Calculated properties

formula; symmetry; expt.; theory; formation energy [eV/atom]
Li₃Zn₂In₃Se₄S₄; P2₁/m, monoclinic; -; r²SCAN+rVV10; -1.00
As₂Se₃; R3c, rhombohedral; As2Se3 (P21/c): formation enthalpy -85.9 kJ/mol (at 298 K, by fluorine combustion calorimetry); r²SCAN+D4; -0.11